Simulation summary

compound & symmetry & case & functional & remark & result & experimental value \\
\hline
Mg$_{3}$S$_{3}$Se$_{4}$Zn$_{4}$ & Imm2, orthorhombic & -3% biaxial strain in the (001) plane & GGA-PBEsol & - & mean atomic volume 21.9 Å3/atom & - \\
NbRh$_{4}$Ti & F$\bar{4}$3m, cubic & - & WC & - & D(E) averaged from about 0.2 eV below to about 0.2 eV above E$_{F}$ 1.441 states/eV per atom & - \\
Fe$_{2}$Mn & C2/m, monoclinic & - & vdW-DF-cx & doubtful & total magnetic moment per atom 0.00 Bohr magnetons per atom & - \\
BC$_{2}$Ga$_{2}$ & I4/mmm, tetragonal & - & optB88-vdW & doubtful: it includes the strain energy of another functional's geometry & enthalpy of formation 0.64 eV atom⁻¹ & - \\
ordered Ga$_{0.875}$Al$_{0.125}$Sb & Pmm2, orthorhombic & -2.4% biaxial strain in the (001) plane, other dimensions held & DFT-LDA & - & calculated energy gap 0.46 eV & - \\
PdTe2 & Pbca & at 1 GPa & PET-MAD-S 1.6 (machine-learned potential) & - & enthalpy relative to the pyrite phase 0.000 meV atom⁻¹ & - \\
altaite (lead(II) telluride) & - & - & GGA-PBEsol & - & modulus of rigidity (Hill average) 27.39 GPa; Young's modulus E in the Hill approximation 68.34 GPa; elastic stiffness coefficient c$_{11}$ 126.5 GPa; elastic stiffness coefficient c$_{12}$ 4.38 GPa; elastic stiffness coefficient c$_{44}$ 14.93 GPa & shear modulus = 23.1 GPa, Young's modulus = 56 GPa (cubic, 293 K, polycrystal average from single-crystal data), C11 = 107.95 GPa (altaite, 298 K), C12 = 7.64 GPa (altaite, 298 K), C44 = 13.4 GPa (NaCl structure, single crystal, 298 K, ultrasonic) \\
ordered Ge$_{0.25}$Si$_{0.75}$O$_{2}$ & P312, trigonal & - & rigid-ion Morse (force field) & - & relative energy vs. P3 ordering -0.058 meV atom⁻¹ & - \\